Compound, Space group, System, Theory, V/N [Å³ per atom], lab value
BaMg3S4, Pm-3m, -, PET-OMAD-S (machine-learned potential), 22, -
zinc telluride (ZnTe), F-43m, -, PBEsol, 28, volume = 28.22 Å³/atom (diffraction)
C, Fd-3m, at 15 GPa, MEAM (force field), 5, "C (Fd-3m) at ambient pressure: volume = 5.67 Å³/atom (293 K, diffraction)"
MgCuO2, R3m, -, MACE-MPA-0 (machine-learned potential), 12, -
rock-salt strontium oxide, -, -, LDA, 16, "volume = 17.19 Å³/atom (298 K, diffraction)"
Ni3AgIn2, P-6m2, -, MACE-MPA-0 (machine-learned potential), 17, -
B1 lanthanum antimonide, -, -3% equibiaxial strain in (001), PET-OMat-S (machine-learned potential), 33, unstrained LaSb (Fm-3m): volume = 34.35 Å³/atom (diffraction)
alpha-Ta2C, P-3m1, at 6 GPa, LDA, 13, "Ta2C (P-3m1) at ambient pressure: volume = 13.77 Å³/atom (293 K, diffraction)"
HfTaCN, P3m1, -, r2SCAN, 11, -
zinc-blende ZnSe, F-43m, -, PBEsol, 22, volume = 22.76 Å³/atom (diffraction)
magnesium cyanamide (MgCN2), R-3m, -, r2SCAN, 11, -
bcc vanadium, -, +0.5% equibiaxial strain in (001), PBE, 14, unstrained V (Im-3m): volume = 13.86 Å³/atom (diffraction)
β1-trinickel silicide, -, "ε_[111] = -0.8%, uniaxial", PET-MAD-S 1.6 (machine-learned potential), 10, -
rock-salt lanthanum monosulfide, Fm-3m, -, rev-vdW-DF2, 25, volume = 25.08 Å³/atom (diffraction)
LiGa, Fd-3m, -3% equibiaxial strain in (001), vdW-DF2, 17, unstrained LiGa (Fd-3m): volume = 14.67 Å³/atom (diffraction)
YRh2Ge2, I4/mmm, -, PBEsol, 17, volume = 17.18 Å³/atom (diffraction)
half-Heusler ScNiSb, -, +0.75% equibiaxial strain in (001), vdW-DF-cx, 19, -
potassium (K), Im-3m, -1.6% equibiaxial strain in (110), PBE+D3(BJ), 67, "unstrained K (Im-3m): volume = 72.23 Å³/atom (78 K, diffraction)"
rock-salt calcium selenide, -, -, PBEsol, 25, -
fcc palladium, -, "ε_[001] = +1.2%, uniaxial", LDA, 14, unstrained Pd (Fm-3m): volume = 14.71 Å³/atom (diffraction)
copper diselenide (CuSe2), Pa-3, -, PET-OMAD-S (machine-learned potential), 18, CuSe2 (Pnnm): volume = 19.43 Å³/atom (diffraction)
defect chalcopyrite ZnGa2Te4, I-4, -, PBE, 32, -
Pd2AuSbSn, P3m1, -, PBEsol, 19, -
PtRhCu2, I-4m2, -, PBEsol, 13, -
2H-aluminum nitride, -, -2% equibiaxial strain in (0001), MEAM (force field), 10, unstrained AlN (P63mc): volume = 10.43 Å³/atom (diffraction)
fcc calcium, Fm-3m, -, LDA, 38, "volume = 43.93 Å³/atom (298 K, diffraction)"
body-centered cubic tantalum, -, +0.75% equibiaxial strain in (001), PET-MAD-S 1.6 (machine-learned potential), 18, unstrained Ta (Im-3m): volume = 18.06 Å³/atom (diffraction)
WMo3, P4/mmm, -, EAM (force field), 16, -
Ca3SbCl3, Pm-3m, -, PBEsol, 29, -
Mg3BiSb, C2/m, -, PBE, 27, -
rock-salt SrS, Fm-3m, -1% uniaxial strain along [001], LAK, 28, unstrained SrS (Fm-3m): volume = 27.27 Å³/atom (diffraction)
Zn4Te3O, P-43m, -, LDA, 22, -